Simulation summary

We ran PBEsol+DMFT on NbIr8 (I4/mmm, no. 139) and found that its maximum PM-phase persistent d-shell moment is 0.051 Bohr magnetons, its instantaneous d-shell moment (maximum over sites) is 1.688 Bohr magnetons and its quasiparticle mass enhancement is 1.003. When GaSbO4 (gallium antimonate) (P2/c, no. 13) is calculated with SCAN+rVV10, the E_f is -1.87 eV per atom. We ran PBEsol+DMFT on Fe2CoMn3 (P2/m, no. 10) ((010) plane strained biaxially by -1%) and found that its maximum PM-phase persistent d-shell moment is 0.808 Bohr magnetons, its instantaneous d-shell moment (maximum over sites) is 2.178 Bohr magnetons and its quasiparticle mass enhancement is 1.804. When C18H10S4 (P-1, no. 2) is calculated with rVV10, the average volume per atom is 11.9 Å^3/atom. We ran rev-vdW-DF2 on PtSe2 (platinum diselenide) (P2_1/c, no. 14) and found that its Hill shear modulus is 21.26 GPa, its Hill-averaged Young's modulus is 54.34 GPa and its ν (Hill average) is 0.278. We ran BEEF-vdW on Gd3InO (Pm-3m, no. 221) and found that its electronic density of states near the Fermi level (within about 0.2 eV) is 1.796 states/eV per atom, its DOS spin polarization near EF is -64.85 % and its largest local spin magnetic moment μ_spin is 6.789 Bohr magnetons. We ran r²SCAN on Ag6BiSbO8 (R3, no. 146) and found that its average volume per atom is 14.6 Å^3/atom. Experiment gives PtCu3 (Pm-3m) a formation enthalpy of -0.1119 eV/atom (powder, direct synthesis calorimetry). We ran PBEsol on PtCu3 (P4/nmm, no. 129) and found that its E_f is -0.03 eV per atom.